InAlN2 (#156), [0001] axis strained uniaxially by +1%
functional: PBE
volume: 13.3 Å³/atom

CsCl-type LuAu
functional: r²SCAN
volume: 21.6 Å³/atom
observed: volume = 21.35 Å³/atom (diffraction)

HfSnTi2O8 (P2)
functional: PBEsol
volume: 12.6 Å³/atom

Al2TaNbO8 (I-4)
functional: MACE-MPA-0 (machine-learned potential)
volume: 10.0 Å³/atom

Mo3ReS8 (Pmm2)
functional: rev-vdW-DF2
volume: 17.7 Å³/atom

cubic perovskite PbZrO3
functional: PBEsol
volume: 14.1 Å³/atom
observed: PbZrO3 (Pbam): volume = 14.27 Å³/atom (100 K, diffraction)

NbTi3Si2Ge2 (#6), +3% isotropic strain within the (001) plane
functional: PBE
volume: 16.2 Å³/atom

SrHgPCl (#25)
functional: r²SCAN+D3(BJ)-ATM
volume: 27.2 Å³/atom

YScInN3 (#12), at p = 8 GPa
functional: PBEsol
volume: 12.2 Å³/atom

TaSi3C2Ge2 (Pm)
functional: PET-OMat-S (machine-learned potential)
volume: 14.6 Å³/atom

WTiV2O8 (#10), [001] axis strained uniaxially by -1.5%
functional: PBE
volume: 10.6 Å³/atom

TaW4N5 (#166), at p = 8 GPa
functional: PBEsol
volume: 9.9 Å³/atom

K2NiAs2 (#63)
functional: LDA
volume: 24.3 Å³/atom
observed: volume = 26.32 Å³/atom (diffraction)

In8P3As5 (#6), Pm-type order, 46% pairs of dissimilar atoms
functional: SevenNet-0 (machine-learned potential)
volume: 28.2 Å³/atom

CuFeTaO4 (#95)
functional: PBE+U
volume: 12.4 Å³/atom

Sr2PbHfO6 (#225)
functional: PBEsol
volume: 14.4 Å³/atom

CoCuZn4Hg4 (#35), [100] axis strained uniaxially by -2.4%
functional: SevenNet-0 (machine-learned potential)
volume: 20.8 Å³/atom

BaH2GeO4 (#122)
functional: r²SCAN
volume: 12.7 Å³/atom

Sc3Mn3B (#227)
functional: PBE
volume: 16.5 Å³/atom

CdZnSeTe (#156), -1.5% isotropic strain within the (10-10) plane
functional: PET-OMat-S (machine-learned potential)
volume: 29.2 Å³/atom

VP2O7 (P21), -1.2% biaxial strain in the (100) plane
functional: PBE
volume: 12.9 Å³/atom
observed: unstrained VP2O7 (P21): volume = 12.38 Å³/atom (diffraction)

SnPbS2 (#99)
functional: vdW-DF-cx
volume: 25.1 Å³/atom

Na2PtH4 (#139), -1.5% isotropic strain within the (100) plane
functional: PBEsol
volume: 12.5 Å³/atom
observed: unstrained Na2PtH4 (I4/mmm): volume = 13.49 Å³/atom (diffraction)

Cu2ZnTiSe4 (#121), at p = 4 GPa
functional: PBEsol
volume: 20.5 Å³/atom

WMoSiN (R3m), at 1.5 GPa
functional: PBEsol
volume: 12.1 Å³/atom

Ag2CuSn (#6), +1.2% isotropic strain within the (001) plane
functional: SevenNet-0 (machine-learned potential)
volume: 17.9 Å³/atom

A15 V3Ge (Pm-3n), +1.5% uniaxial strain along [001]
functional: PBE
volume: 13.6 Å³/atom
observed: unstrained V3Ge (Pm-3n): volume = 13.65 Å³/atom (diffraction)

ScAlO3 (#161), at p = 2.5 GPa
functional: PET-MAD-S 1.6 (machine-learned potential)
volume: 9.7 Å³/atom
observed: ScAlO3 (Pnma) at ambient pressure: volume = 9.30 Å³/atom (283 K, diffraction)

MgHgSeTe (R3m)
functional: PBEsol
volume: 30.5 Å³/atom

K3SbS4 (#217)
functional: PBE
volume: 30.1 Å³/atom
observed: K3SbS4 (Cmc21): volume = 29.12 Å³/atom (diffraction)

rock-salt ZrC (Fm-3m)
functional: SevenNet-l3i5 (machine-learned potential)
volume: 13.2 Å³/atom
observed: volume = 12.98 Å³/atom (298 K, diffraction)

La4ZnAs4O (#215), +3% isotropic strain within the (001) plane
functional: PBEsol
volume: 25.4 Å³/atom